Mg2TeH2 in I4/mmm / HSE / calculated E_gap: 0.00 eV
Heusler AlCo2Ta / optB88-vdW (remark: without LO-TO splitting) / highest phonon wavenumber at q = 0 (without LO–TO splitting): 301 cm⁻¹
Mo4C3 in R3m / BEEF-vdW / density of states within about 0.2 eV of the Fermi energy: 0.546 states/eV per atom
Ga4As2PSb in I-4 / GFN1-xTB (tight binding) / average volume per atom: 24.7 Å^3/atom
BiNbO4 in C2/c, +1% biaxial strain in the (001) plane / LC-ωPBE (remark: without LO-TO splitting) / highest phonon wavenumber at q = 0 (without LO–TO splitting): 803 cm⁻¹; vs experimental value: unstrained BiNbO4 (Pnna): highest zone-centre phonon = 894 cm⁻¹ (powder, Raman scattering at room temperature)
Ag2Zr3Hf in P4mm / DFT-LDA / average volume per atom: 19.8 Å^3/atom
K2CuGaF6 in C2/m / PBEsol+D3(BJ) (remark: without LO-TO splitting) / highest phonon wavenumber at q = 0 (without LO–TO splitting): 573 cm⁻¹
YRu2GeSi in I4mm / GGA-PBEsol / shear modulus (VRH average): 72.50 GPa / Young's modulus (Voigt–Reuss–Hill average): 188.2 GPa / elastic modulus C11: 245.9 GPa / elastic modulus C12: 112.7 GPa / elastic modulus C13: 112.7 GPa / elastic modulus C33: 229.5 GPa
Sn2Pd3Ag2 in R3m / HSE / average volume per atom: 18.4 Å^3/atom
D019 Co3W in P63/mmc, (10-10) in-plane biaxial strain of +1.5% / CHGNet 0.3.0 (machine-learned potential) (remark: without LO-TO splitting) / highest phonon wavenumber at q = 0 (without LO–TO splitting): 189 cm⁻¹
TeSe3O8 in C2 / MS-B86bl (remark: doubtful: the cell and its end members may not have kept one structure) / ΔE_mix vs. P41212 TeO2 and P41212 SeO2: -4.113 meV per atom
AuIn2 in P4/mmm / r²SCAN / ΔH_f: -0.18 eV/atom; vs experimental value: AuIn2 (Fm-3m): formation enthalpy = -18 kcal/mol (298.15 K)
TiZr3N4O2 in Cm / r2SCAN+rVV10 (remark: doubtful: the cell and its end members may not have kept one structure) / ΔE_mix vs. C2/m Ti2N2O and C2/m Zr2N2O: -6.047 meV per atom
SnCdAgCuS2Te2 in C2 / HSE / calculated E_gap: 0.58 eV
NbZnF6 in P312, (0001) in-plane biaxial strain of +0.8% / r²SCAN / frequency of the lowest Γ-point optical mode (negative values denote imaginary frequencies): 95.33 cm⁻¹
SiGe in C2/c / DFT-LDA / calculated E_gap: 0.42 eV; vs experimental value: Si0.5Ge0.5 (alloy, amorphous): optical gap = 1.45 eV (film, hydrogenated a-Si,Ge:H, about 50 at.% Ge, glow discharge, Tauc plot)
LiRbSO4 in F-43m / PBEsol+D3(BJ) / calculated E_g^dir: 5.157 eV
CaMgSn2O6 in Imm2 / MACE-MPA-0+D3(BJ) (machine-learned potential) / average volume per atom: 12.1 Å^3/atom
ZrAl3-type InPd3 in I4/mmm, (100) in-plane biaxial strain of +1% / GGA-PBEsol (remark: doubtful: the average over energy may be far from the value at the Fermi level itself, and can even change the other way) / density of states within about 0.2 eV of the Fermi energy: 0.495 states/eV per atom
ZrIrPdAl in F-43m / DFT-LDA / average volume per atom: 15.6 Å^3/atom
Cd2SnSiAs4 in I-4 / HSEsol+SOC / calculated E_g^dir: 0.660 eV
InScY2N4 in P4/mmm, (001) in-plane biaxial strain of -0.5% / GGA-PBEsol / frequency of the lowest Γ-point optical mode (negative values denote imaginary frequencies): -184.5 cm⁻¹
WVTi2 in Fm-3m / GGA-PBEsol / incompressibility: 155 GPa
Zn4AuPt3 in P4/mmm / r2SCAN+SOC / ΔH_f: -0.50 eV/atom
β-Sn, uniaxially strained by -2.4% along [100] / PET-OMat-S (machine-learned potential) (remark: without LO-TO splitting) / highest phonon wavenumber at q = 0 (without LO–TO splitting): 114 cm⁻¹; vs experimental value: unstrained Sn (beta-Sn, body-centred tetragonal, I41/amd): highest zone-centre phonon = 125.1 cm⁻¹ (300 K, Raman scattering)
WVCN in P3m1, +1.6% [11-20] uniaxial strain, lateral dimensions fixed / OFR2 / density of states within about 0.2 eV of the Fermi energy: 0.203 states/eV per atom / avg. Fermi velocity v_F: 2.698 10⁵ m/s
NiAg2Sn2 in P-6m2 / PET-OMat-S (machine-learned potential) / ΔH_f: -0.07 eV/atom
PtCo2FeB2 in Fmm2 / PET-OMat-S (machine-learned potential) / average volume per atom: 9.8 Å^3/atom
Ag2Ca in Imma / r2SCAN+D3(BJ) / density of states within about 0.2 eV of the Fermi energy: 0.363 states/eV per atom
NiPtIrTa in I-4m2 / r2SCAN+rVV10 / density of states within about 0.2 eV of the Fermi energy: 0.668 states/eV per atom / avg. Fermi velocity v_F: 3.618 10⁵ m/s / isotropically averaged Drude plasma energy: 4.771 eV / unscreened plasma energy in the basal plane: 4.298 eV / intraband plasma energy for polarisation parallel to the c axis: 5.600 eV / ρ × λ (directional average): 10.86 10⁻¹⁶ Ω m²
Cs5FrH2F4 in C2/m / r²SCAN / ρ: 4.612 g/cc / mean nearest-neighbour distance: 3.040 Å / a: 22.64 Å / b lattice parameter: 4.335 Å / unit cell dimension c: 7.510 Å / interaxial angle β in the conventional cell: 109.4 °
AlGa2Ir3 in P4/mmm, +1.5% (001) biaxial strain, out-of-plane dimension fixed / r²SCAN (remark: without LO-TO splitting) / highest phonon wavenumber at q = 0 (without LO–TO splitting): 353 cm⁻¹